{"compound": "C28H20F4N6", "space_group": "P21/m", "experimental value": "volume 10.41 Å³/atom (300 K, diffraction)", "method": "r²SCAN+D3(BJ)", "remark": "doubtful: the cell isn't fully relaxed", "average volume per atom [Å³ per atom]": 10.0}
{"compound": "TaFeTe2", "space_group": "#156", "system": "magnetic ordering: UUD", "method": "HSE06+D3(BJ)", "maximum local spin moment [μ_B]": 2.575}
{"compound": "ScAuSn", "space_group": "#187", "experimental value": "ScAuSn (F-43m): volume 22.04 Å³/atom (diffraction)", "method": "r²SCAN", "average volume per atom [Å³ per atom]": 20.7}
{"compound": "Sc5Rh4Cu", "space_group": "#123", "method": "MACE-MPA-0 (machine-learned potential)", "average volume per atom [Å³ per atom]": 16.9}
{"compound": "Mo2CrS2Se4", "space_group": "#156", "method": "HSE06", "remark": "not the ground state; doubtful: it includes the strain energy of another functional's geometry", "formation energy from the elements [eV/atom]": -0.52}
{"compound": "PdCu2Te6", "space_group": "#162", "method": "HSE06", "electronic density of states near the Fermi level (within about 0.2 eV) [states/eV per atom]": 0.387}
{"compound": "Mg2PbF6", "space_group": "P-31m", "method": "PBEsol", "remark": "doubtful", "reciprocal of the direction-averaged inverse hole effective mass [m0]": 1.204}
{"compound": "Pb4SSeTe2", "space_group": "#74", "system": "+1.5% shear, axes [010] and [001]", "method": "GFN1-xTB (tight binding)", "strain-induced change in total energy [meV/atom]": 0.320, "shearing stress (τ) [GPa]": 0.252}